Benchmark for ZrMo2O8 (Pmn21)

### Volume
| source | value | notes |
|---|---|---|
| DFT (r2SCAN) | 18.13 Å³/atom | calculated |
| r2SCAN+rVV10 | 17.9 Å³/atom | calculated |
| hybrid DFT (HSE06) | 18.32 Å³/atom | calculated |
| DFT-PBEsol | 18.01 Å³/atom | calculated |
| r2SCANh | 17.99 Å³/atom | calculated |
| MACE-MPA-0 (machine-learned potential) | 20.21 Å³/atom | calculated |
| SevenNet-0+D3(BJ) (machine-learned potential) | 18.66 Å³/atom | calculated |
| PET-MAD-S 1.6 (machine-learned potential) | 18.08 Å³/atom | calculated |
| PET-OMAD-S (machine-learned potential) | 18.03 Å³/atom | calculated |
| r2SCAN+SOC | 18.13 Å³/atom | calculated |
| r2SCAN+D3(BJ)-ATM | 18 Å³/atom | calculated |
| lab | 17.87 Å³/atom | diffraction |